GW (G0W0@PBE) gives strontium metaniobate (SrNb2O6) (P4/mmm, no. 123) a calculated band gap of 2.68 eV. In the lab, SrNb2O6 (P21/c) shows a band gap of 4.18 eV (powder, UV-vis diffuse reflectance absorption edge).
GGA-PBE gives Ge2SiN4 (Cc) (+2.4% biaxial strain in the (001) plane) a calculated smallest direct gap of 2.304 eV.
r2SCAN+D3(BJ) predicts that CdCl2 (R-3m) (-1.5% biaxial strain in the (0001) plane) has a lattice constant a of 3.784 Å, a lattice constant c of 17.64 Å, a density of 4.174 g/cm³, a mean distance to the nearest neighbour of 2.631 Å, a shortest distance from Cl to its first shell of neighbours of 2.631 Å and a longest distance from Cl to its first shell of neighbours of 2.631 Å. Measurements on unstrained CdCl2 (R-3m) find a density of 4.1 g/cm³. Measurements on unstrained CdCl2 (hexagonal, R-3m) find a = 3.854, c = 17.46 Å.
WC predicts that CaSn (Cmcm) (remark: doubtful) has a mean Fermi velocity of 4.090 10⁵ m/s.